When yellow-phase CsSnI3 (Pnma) is calculated with optB86b-vdW, the volume per atom is 43.3 Å³/atom. In experiments on it, the volume is 43.59 Å³/atom (300 K, diffraction). When alpha-Bi2O5Se (Aem2) is calculated with PBEsol, the electronic dielectric constant is 5.26. We ran optB88-vdW on tetragonal Heusler FeRh2Sn and found that its unit-cell edge length a is 4.143 angstrom and its c lattice constant is 7.086 angstrom. Experiment gives it a = 4.15, c = 6.91 Å. When infinite-layer LaNiO2 is calculated with r²SCAN, the B0 is 159 GPa.